Computed values

Compound, Symmetry, System, Functional, Remark, Result, measured
Cu2AuIn2, P3m1, -, DFT (PBEsol), -, density of states within about 0.2 eV of the Fermi level 0.257 states/eV per atom, -
ScInGa2O6, No. 146, -, r2SCAN meta-GGA, -, theoretical smallest direct gap 3.289 eV, -
Ta3Al5, No. 47, -, DFT (PBE), -, density of states within about 0.2 eV of the Fermi level 0.505 states/eV per atom, -
CuCdGaO3, No. 156, at 8 GPa, r2SCAN meta-GGA, -, density of states within about 0.2 eV of the Fermi level 0.645 states/eV per atom, -
PbSiGe6, No. 38, uniaxial strain ∥ [010]: -1.6%, DFT (PBE), -, longest distance from Si to its first shell of neighbours 2.525 Å; mean transverse strain 0.346 %, -
LaYAl2O6, No. 121, +1% (100) biaxial strain, r²SCAN+D3(BJ), -, "hole mass (harmonic mean over directions) 1.032 m_e; energy relative to the unstrained cell 2.970 meV/atom; mean in-plane stress, positive in tension 4.490 GPa", -
Sr2ZnN2, No. 139, -2% (100) biaxial strain, PET-OMAD-S+D3(BJ) (machine-learned potential), -, "energy relative to the unstrained cell 6.822 meV/atom; mean in-plane stress, positive in tension -3.172 GPa", -
CuGaO2 (copper(I) gallium oxide), No. 160, uniaxial strain ∥ [11-20]: +2.25%, DFT (PBEsol), -, lattice constant a 3.228 Å; lattice constant c 15.50 Å; density 5.781 g/cm³; mean distance to the nearest neighbour 1.896 Å; shortest distance from Ga to its first shell of neighbours 1.847 Å; longest distance from Ga to its first shell of neighbours 1.968 Å, unstrained CuGaO2 (R-3m): density 6.034 g/cm³ (X-ray)
L21 MnRh2Sn, -, -, WC, -, density of states within about 0.2 eV of the Fermi level 0.502 states/eV per atom; mean Fermi velocity 4.120 10⁵ m/s; spin polarisation near the Fermi level 9.66 %; largest spin moment on one atom 3.836 μB, -
WZ gallium monoarsenide, -, uniaxial strain ∥ [0001]: +0.75%, PW91, without LO-TO splitting, highest zone-center phonon frequency 253 cm-1, "GaAs (P63mc): highest zone-centre phonon 267 cm⁻¹ (nanostructure, Raman scattering at room temperature)"
Pd3Ag, No. 139, -, EAM (force field), -, shear modulus (Hill average) 42.71 GPa; Young's modulus (Hill average) 118.3 GPa; elastic constant C11 204.6 GPa; elastic constant C12 156.4 GPa; elastic constant C13 155.9 GPa; elastic constant C33 203.6 GPa, -
TiSn2SSe5, No. 156, -, MS2, -, theoretical band gap 0.33 eV, -
Pd2GeIn, No. 21, -, BLYP, -, density of states within about 0.2 eV of the Fermi level 0.469 states/eV per atom; mean Fermi velocity 6.050 10⁵ m/s, -
IrCo4Al7, No. 47, +1% (001) biaxial strain, DFT (PBE), -, longest distance from Co to its first shell of neighbours 2.767 Å; strain normal to the (001) plane -0.390 %, -
Ni2Cu3Al3, No. 187, -, PET-OMat-S (machine-learned potential), -, formation energy -0.27 eV/atom, -
BiCuSeO, No. 129, at 10 GPa, r2SCAN meta-GGA, -, lattice constant a 3.838 Å; lattice constant c 8.580 Å; density 9.657 g/cm³; mean distance to the nearest neighbour 2.369 Å; shortest distance from Bi to its first shell of neighbours 2.292 Å; longest distance from Bi to its first shell of neighbours 2.292 Å, "BiCuSeO (ZrCuSiAs type, P4/nmm) at ambient pressure: density 8.9 g/cm³ (298 K, theoretical density from lattice parameters); BiCuSeO (tetragonal ZrCuSiAs type, P4/nmm) at ambient pressure: a = 3.919, c = 8.907 Å (300 K, powder XRD)"